* Ni2Pd4Co3In3 (space group P3m1): DFT (PBEsol) net magnetic moment 0.4 μB per atom
* CoIr3Mn4 (space group I4/mmm): DFT-LDA density of states within about 0.2 eV of the Fermi level 0.788 states/eV per atom, spin polarisation near the Fermi level 56.43 %, largest spin moment on one atom 3.042 μB, magnetocrystalline anisotropy (positive for an easy axis) 0.171 meV/atom, magnetocrystalline anisotropy per volume (positive for an easy axis) 2.185 MJ/m³, orbital moment of the most magnetic element 0.087 μB
* NiAs-type MgS (space group P63/mmc): r²SCAN+rVV10 (remark: doubtful: it includes the strain energy of another functional's geometry) energy relative to the P63mc structure -24.02 meV/atom
* RhBiSe (space group P213), at 3 GPa: DFT (PBEsol) median energy of the optical transitions 1.856 eV
* La4NiO8 (space group Cmmm): hybrid DFT (HSE06) theoretical smallest direct gap 2.355 eV, hole mass (harmonic mean over directions) 3.606 m_e
* CrO8Sn2Ta (space group Immm): MACE-MPA-0 (machine-learned potential) shear modulus (Hill average) 94.55 GPa, Young's modulus (Hill average) 244.1 GPa, Poisson's ratio (Hill average) 0.291, longitudinal speed of sound in a polycrystal 6.794 km/s, transverse speed of sound in a polycrystal 3.689 km/s, elastic Debye temperature 536.5 K
* AgIr4Ni2 (space group Imm2): PET-OMat-S (machine-learned potential) shear modulus (Hill average) 103.0 GPa, Young's modulus (Hill average) 267.2 GPa, Poisson's ratio (Hill average) 0.298, longitudinal speed of sound in a polycrystal 4.607 km/s, transverse speed of sound in a polycrystal 2.472 km/s, elastic Debye temperature 341.0 K
* CaIn9Ir2 (space group P6/mmm): MACE-MPA-0 (machine-learned potential) volume 25 Å³ per atom
* Nb2Ni (space group I4/mcm): DFT-LDA (remark: doubtful: it includes the strain energy of another functional's geometry) formation energy -0.2 eV per atom
* AuF6Pt (space group R-3), at 4 GPa: DFT (r2SCAN) (remark: doubtful) lattice constant c 14.48 Å, mean distance from the Au site to its 6 nearest neighbours 2.249 Å
* AsP3Pd2Sr (space group Imm2), (010) biaxial strain, ε = +0.8%: mBEEF density of states within about 0.2 eV of the Fermi level 0.209 states/eV per atom, energy relative to the unstrained cell 1.320 meV/atom, mean in-plane stress, positive in tension 1.341 GPa
* Ca2Cr2O5 (space group P4/mmm): DFT (r2SCAN) (remark: not the ground state) formation energy -2.6 eV per atom
* BiCa2NbO6 (space group C2/m), uniaxial [010] strain of -2%: DFT (r2SCAN) (remark: doubtful) mean electron effective mass 0.50 electron masses
* Pb3SnZnTe5 (space group R3m): DFT (PBEsol) lattice constant a 4.422 Å, lattice constant c 54.27 Å, density 7.826 g/cm³, mean distance to the nearest neighbour 3.091 Å
* GeO8Si2Zr (space group I-42m): DFT (PBEsol) volume 10 Å³ per atom
* Re3S2Se2Te2 (space group P3m1): HSE06+D3(BJ) theoretical band gap 0.0 eV
* BiIn2YTe6 (space group Cm): HSE06+D3(BJ) theoretical band gap 0.7 eV
* Ta4Mo2C3 (space group P3m1): DFT (r2SCAN) theoretical band gap 0.0 eV
* tetragonal Ge2Mo, (100)-plane biaxial strain: +2.4%, cell clamped out of plane: DFT (PBEsol) density of states within about 0.2 eV of the Fermi level 0.292 states/eV per atom, mean Fermi velocity 3.925 10⁵ m/s, energy relative to the unstrained cell 20.72 meV/atom, mean in-plane stress, positive in tension 9.067 GPa
* Co2GeSiTi2 (space group Pmc2_1), Pmc21 ordered phase, 25% dissimilar pairs: DFT (r2SCAN) formation energy -0.7 eV per atom
* BrC6Cl4NO (space group P2_1): HLE16 theoretical band gap 1.1 eV
* Sr4Hg3Ga (space group Pmm2): PET-MAD-S 1.6 (machine-learned potential) formation energy -0.5 eV per atom
* CuSbSn (space group I4mm): HSE06+D3(BJ) (remark: doubtful: it includes the strain energy of another functional's geometry) formation energy 0.1 eV per atom
* C22H18O2 (space group P-1): rVV10 volume 9 Å³ per atom [measured: volume = 9.35 Å³/atom (100 K, diffraction)]